First-principles data

CO$_2$ (space group Pbcn), P = 2 GPa | HSE06+D3 | computed band gap: 8.48 eV
ZrSi$_5$N$_8$ (space group I$\bar{4}$) | HSE | computed band gap: 4.66 eV
In$_7$N$_3$Sb$_2$As$_2$ (space group P1), P = 2 GPa | rMS-RPBEl | computed band gap: 0.00 eV
Zr12AlGaO2 (space group R-3), +1.5% biaxial strain in the (0001) plane | r²SCAN | computed band gap: 0.00 eV
Mo-Ru-Ni compound MoRu$_3$Ni$_2$ (space group Amm2) | HSE | computed band gap: 0.00 eV
Fe5Ni4Si3 (space group Imm2) | HSE | computed band gap: 0.00 eV
Mn-Pd-Al compound Mn$_4$PdAl$_5$ (space group P4/mmm) | GGA-PBEsol | computed band gap: 0.00 eV
strontium magnesium tin germanide Sr$_4$Mg$_4$SnGe$_3$ (space group Pm) | HSE | computed band gap: 0.38 eV
RbPbGeO3F (space group P-6m2), on the lattice of CsPbGeO3F | r2SCAN0 | computed band gap: 5.26 eV
W$_2$HfS$_2$Se$_4$ (space group P3m1) | r²SCAN | computed band gap: 0.00 eV
gamma-Ti$_3$O$_5$, -1.2% [100] uniaxial strain | GGA-PBEsol | computed band gap: 0.00 eV; vs measured: unstrained Ti3O5 (C2/m): band gap 0.14 eV
monoclinic InNbO$_4$ | AM05 | computed band gap: 3.14 eV
zirconium arsenide Zr$_5$As$_4$ (space group P6$_3$/mcm), same cell size and shape as Zr$_5$Sb$_4$ | GGA-PBEsol | computed band gap: 0.00 eV
Sc-Pt-Ni-Al compound Sc$_4$PtNi$_2$Al (space group R$\bar{3}$m), -1% (0001) biaxial strain | HSE | computed band gap: 0.00 eV
BiInTe3 (space group R3m) | HSE06+D3 | computed band gap: 0.54 eV
HfNi3Si4 (space group Pm) | DFT-LDA | computed band gap: 0.00 eV
hexagonal BaTiSe$_3$, -2% [0001] uniaxial strain | vdW-DF-cx | computed band gap: 0.00 eV; vs measured: unstrained BaTiSe3 (P63/mmc): band gap 0.2 eV (polarised FTIR transmission)
Rb$_2$MgIBr$_3$ (space group Immm), P = 6 GPa | HSE | computed band gap: 4.76 eV
CdPb$_3$Se$_2$Te$_2$ (space group R3m) | r²SCAN | computed band gap: 0.82 eV
Ta-V-Cr compound Ta$_5$VCr$_2$ (space group I4/mmm) | r²SCAN | computed band gap: 0.00 eV
ordered RuAs$_{1.5}$P$_{0.5}$ (space group Pm), (001)-plane biaxial strain: +2.4%, cell clamped out of plane | HSE | computed band gap: 0.81 eV
Hg$_2$Be$_4$Se$_3$Te$_3$ (space group P3m1) | GW (G₀W₀@HSE06) | computed band gap: 0.89 eV
potassium lithium zinc oxide KLiZnO$_2$ (space group C2/m) | r²SCAN | computed band gap: 2.87 eV
Y3ScO6 (space group R3), +0.8% uniaxial strain along [0001] | AK13 | computed band gap: 5.33 eV